Calculated properties

HSEsol run on AlBN2 [P3m1], (11-20) surface, 5.7 Å film finished: calculated band gap = 3.58 eV
LDA run on GePt2Si [Pmn21] finished: a-axis lattice constant = 3.606 angstrom, unit cell dimension b = 5.669 angstrom, c lattice constant = 5.965 angstrom, crystal density = 13.37 g cm⁻³, mean NN distance = 2.441 angstrom, minimum atomic pair distance r_min = 2.405 angstrom
PBE run on Ga3Ti, (100) surface slab, thickness: approx. 8 Å finished: E_vac − E_F = 4.17 eV
PBEsol run on (10-10)-oriented wurtzite HgTe surface, slab thickness = 16.0 Å finished: VBM depth below vacuum = 4.86 eV; vs expt.: HgTe (F-43m): ionisation energy 5.5 eV (photoelectric threshold)
rVV10 run on MoTe4W [C2/m] finished: calculated smallest valence-to-conduction band gap at the same k-point = 0.930 eV
PBE run on TiVCo2Si2 [P21/m], (010) surface, 5.4 Å film finished: E_vac − E_F = 4.73 eV
HSE06@PBE run on (0001)-oriented α-Ga2O3 surface, slab thickness = 6.7 Å finished: calculated smallest valence-to-conduction band gap at the same k-point = 4.816 eV; vs expt.: bulk Ga2O3 (α (corundum), R-3c): smallest direct gap 5.3 eV
rev-vdW-DF2 run on C15 Fe2Sc, tantalum incorporated on the scandium sublattice (Ta_{Sc}), 1 out of 8 (remark: doubtful: it includes the strain energy of another functional's geometry) finished: substitution energy E_sub = 0.30 eV
PBEsol run on YCo2Ge2 [I4/mmm], (100) surface, 3.9 Å film finished: mean NN distance = 2.393 angstrom, slab thickness between the outermost nuclei = 2.791 angstrom, minimum atomic pair distance r_min = 2.334 angstrom
HSEsol run on (111)-oriented cubic Ag2O surface [Pn-3m], slab thickness = 5.4 Å finished: VBM depth below vacuum = 6.07 eV
PET-OMAD-S+D3(BJ) (machine-learned potential) run on SSb8SeTe10 [P-1] finished: mean atomic volume = 28.6 Å3/atom
r2SCAN+D3(BJ) run on As3GaIn4Sb2 [Cm] (remark: doubtful: it includes the strain energy of another functional's geometry) finished: enthalpy of mixing ΔH_mix from the Imm2 end members In4GaSb5 and In4GaAs5 = 10.69 meV per atom
PBEsol run on AlCo, (110) surface slab, thickness ~10 Å, Hf replacing the outermost Al atoms finished: E_vac − E_F = 4.17 eV
MACE-MPA-0 (machine-learned potential) run on GaNbO4 [C2/m] finished: mean atomic volume = 13.0 Å3/atom; vs expt.: GaNbO4 (C2): volume 12.59 Å³/atom (diffraction)
PBEsol run on AuCuSn2 [P-3m1], (11-20) surface, 6.3 Å film finished: E_surf = 0.92 J m⁻²
r2SCAN run on hexagonal B2Hf, selenium incorporated on the boron sublattice (Se_{B}), 1 out of 16 finished: a-axis lattice constant = 3.191 angstrom, c lattice constant = 3.528 angstrom, mean dopant-site bond length (CN = 3) = 2.078 angstrom, relative change in volume per atom = 5.180 %
LDA run on (11-20)-oriented AlGaP2 surface [P3m1], slab thickness = 5.8 Å (remark: doubtful: it includes the strain energy of another functional's geometry) finished: E_surf = 0.99 J m⁻²
r2SCAN run on FeB-type SiTi, neutral vacant silicon site (Vac_{Si}), 32-atom supercell, Si-rich conditions finished: defect formation enthalpy ΔH_f = 2.85 eV
PBE run on (100)-oriented orthorhombic IrSi surface, slab thickness = 8.4 Å finished: density of states within about 0.2 eV of the Fermi energy = 0.645 states/eV per atom
PBEsol run on (10-10)-oriented wurtzite GaSb surface [P63mc], slab thickness = 14.9 Å finished: E_surf = 0.47 J m⁻²
SevenNet-0 (machine-learned potential) run on CdNSbSi [P3m1] finished: bulk modulus B_0 = 57 GPa
PBEsol run on (111)-oriented vacancy-ordered double perovskite Br6Rb2Sn surface [Fm-3m], slab thickness = 6.4 Å finished: electron affinity = 4.68 eV
PBE run on (11-20)-oriented CrNaSe2 surface [R-3m], slab thickness = 3.7 Å finished: magnetization M = 0.75 μB/atom
PBE run on KLiO8Ti4 [F-43m], neutral vacant oxygen site (Vac_{O}) (4-fold site), periodic cell with 28 atoms finished: mean outward relaxation of the nearest neighbours around the defect = 0.180 angstrom, largest host-atom relaxation distance = 0.271 angstrom
PBE run on Y2ClF [R3m], (11-20) surface, 7.4 Å film finished: E_surf = 0.55 J m⁻²
MACE-MPA-0 (machine-learned potential) run on HfNbO8TiZr [I-4] finished: mean atomic volume = 11.2 Å3/atom
PBEsol run on AuAg5 [P-3m1], neutral Ag interstitial, 24-atom cell finished: density of states within about 0.4 eV of the Fermi energy = 0.249 states/eV per atom
PBEsol run on Cd3MgSSe2Te [Pm] finished: enthalpy of mixing ΔH_mix from the Pm end members MgCd3Se2Te2 and MgCd3Se2S2 = 10.14 meV per atom
revPBE run on PtSSe [P-3m1], two-dimensional (2D) nanosheet, 3-layer-thick film (remark: doubtful) finished: electron affinity = 5.12 eV
r2SCAN run on Sc2TiSiO7 [Cm], (010) surface, 4.3 Å film finished: calculated band gap = 3.70 eV
PBE run on (001)-oriented m-HfO2 surface, slab thickness = 5.2 Å finished: electron affinity = 3.00 eV; vs expt.: HfO2 (phase not stated): electron affinity 2.7 eV
PBE+D3(BJ) run on S3Sb4Te3 [Cm], two-dimensional (2D) nanosheet, 2-layer-thick film finished: calculated band gap = 0.30 eV